Computed values

SevenNet-l3i5 (machine-learned potential) run on MnTe (Fm-3m) (remark: not the ground state) finished: volume = 23.8 Å³/atom [experimental value: MnTe (P63/mmc): volume 24.89 Å³/atom (diffraction)]
HSE06@PBE run on orthorhombic ordered Si0.5Ge0.5O2 (Cmmm, #65), +3% [001] uniaxial strain finished: calculated band gap = 4.29 eV
DFT-PBE run on Pb2HfZrS6 (Pmm2), on the lattice of Pb2HfTiS6 finished: calculated smallest direct gap = 1.425 eV
DFT-r2SCAN run on AgTl (P4/mmm), on the lattice of AgCd (remark: doubtful: it relaxed to a cell whose proportions differ from the given one's by over 8%) finished: density of states within about 0.2 eV of the Fermi level = 0.311 states/eV per atom, mean Fermi velocity = 12.71 10⁵ m/s
DFT-r2SCAN run on As2O3 (P-3m1) finished: hole mass (harmonic mean over directions) = 0.822 m_e
SevenNet-l3i5 (machine-learned potential) run on tetragonal InMn2NaTe4 (I-42m, #121) finished: volume = 35.1 Å³/atom
DFT-PBEsol run on orthorhombic TaMg2ScO6 (Pmm2, #25) finished: density = 4.199 g/cm³, mean distance to the nearest neighbour = 1.909 Å, lattice constant a = 3.609 Å, lattice constant b = 5.627 Å, lattice constant c = 7.215 Å, mean distance from the Mg site to its first shell of neighbours = 2.120 Å
DFT-PBEsol run on trigonal ZnCuSSe (P3m1, #156), +2% biaxial strain in (10-10), no Poisson relaxation finished: calculated band gap = 0.00 eV
GFN1-xTB (tight binding) run on monoclinic ordered W0.5Mo0.5SSe (Pm, #6), -4.5% biaxial strain in (001), no Poisson relaxation finished: lowest optical phonon at the zone centre (negative if imaginary) = 119.3 cm⁻¹
DFT-PBEsol run on orthorhombic Pt3PdGeSi (Pmma, #51) (remark: doubtful: it includes the strain energy of another functional's geometry) finished: formation energy = -0.40 eV/atom
DFT-PBE run on orthorhombic gallium antimonide (Pmmn, #59) finished: volume = 24.2 Å³/atom
DFT-PBE run on rhombohedral Zn4CdYSm2 (R-3m, #166), -2% [0001] uniaxial strain finished: magnetic moment = 1.50 μB/atom
DFT-r2SCAN run on tetragonal ZnLaPt2 (P4/mmm, #123) finished: lowest optical phonon at the zone centre (negative if imaginary) = 52.58 cm⁻¹
DFT-PBE run on β-cristobalite silica (Fd-3m, #227), at a pressure of 1.5 GPa finished: lattice constant a = 7.439 Å, density = 1.939 g/cm³, mean distance to the nearest neighbour = 1.611 Å, shortest distance from O to its first shell of neighbours = 1.611 Å, longest distance from O to its first shell of neighbours = 1.611 Å, change in volume = -1.024 % [experimental value: SiO2 (high cristobalite, Fd-3m) at ambient pressure: a = 7.12 Å (high-temperature form); SiO2 (β-cristobalite, Fd-3m) at ambient pressure: density 2.21 g/cm³]
DFT (LDA) run on trigonal NiFeTe2 (P-3m1, #164) finished: volume = 17.1 Å³/atom
DFT-PBE run on monoclinic ordered Hf0.25Zr0.25Ti0.5Si2 (Cm, #8), +2.4% biaxial strain in (001), no Poisson relaxation (remark: doubtful) finished: energy relative to the unstrained cell = 18.60 meV/atom
SevenNet-l3i5 (machine-learned potential) run on HfZrCrN3 (Imm2) finished: shear modulus (Hill average) = 96.49 GPa, Young's modulus (Hill average) = 252.3 GPa, Poisson's ratio (Hill average) = 0.307, longitudinal speed of sound in a polycrystal = 6.173 km/s, transverse speed of sound in a polycrystal = 3.255 km/s, elastic Debye temperature = 486.4 K
PBE+U run on monoclinic Ga2Cr2CaO7 (C2/c, #15) finished: volume = 14.4 Å³/atom
MACE-MPA-0 (machine-learned potential) run on BeGeP2 (R3m) finished: formation energy = -0.24 eV/atom
DFT-PBE run on simple cubic tin finished: density = 6.691 g/cm³, mean distance to the nearest neighbour = 3.088 Å, lattice constant a = 3.088 Å, mean distance from the Sn site to its 3 nearest neighbours = 3.088 Å [experimental value: Sn (white tin, I41/amd): density 7.29 g/cm³ (288 K)]
DFT-PBE run on rhombohedral ordered CdS0.5Se0.5 (R-3m, #166) finished: formation energy = -0.48 eV/atom
DFT (LDA) run on rhombohedral B2NP (R3m, #160) finished: elastic constant C33 = 630.5 GPa, elastic constant C44 = 185.4 GPa
PET-OMAD-S+D3(BJ) (machine-learned potential) run on monoclinic InLiBr2I2 (P2/m, #10), +2% biaxial strain in (100), no Poisson relaxation finished: energy relative to the unstrained cell = 3.851 meV/atom, mean in-plane stress, positive in tension = 1.022 GPa
PBE+D3(BJ) run on orthorhombic PbMgS2 (Pmmn, #59) finished: electron effective mass = 0.28 m_e
GFN1-xTB (tight binding) run on Ga3AlP3As (Cm), +1.5% uniaxial strain along [010] finished: volume = 22.6 Å³/atom
DFT-HSE06 run on orthorhombic ordered Ge0.25Si0.75 (Fmm2, #42) finished: calculated smallest direct gap = 0.928 eV
PET-OMat-S (machine-learned potential) run on tetragonal NiVBa2O6 (P4/mmm, #123) finished: volume = 13.1 Å³/atom
PBE+U run on orthorhombic MnCr2Bi3O9 (Cmc21, #36) finished: formation energy = -1.82 eV/atom
DFT (LDA) run on rhombohedral ordered InSe0.5S0.5 (R3m, #160) finished: bulk modulus = 32 GPa
GFN1-xTB (tight binding) run on rock-salt InAs (Fm-3m), +1.6% biaxial strain in the (111) plane, other dimensions held finished: lowest optical phonon at the zone centre (negative if imaginary) = 190.5 cm⁻¹
DFT-r2SCAN run on iron(II) iodide, isolated sheet, biaxially strained in plane by +2% (remark: not the ground state) finished: density of states within about 0.2 eV of the Fermi level = 1.039 states/eV per atom, spin polarisation near the Fermi level = -100 %, largest spin moment on one atom = 3.530 μB, energy relative to the unstrained cell = 5.540 meV/atom, mean in-plane stress, positive in tension = 0.903 N/m
DFT-r2SCAN run on monoclinic Cd6TeS3Se2 (Cm, #8) finished: electron effective mass = 0.12 m_e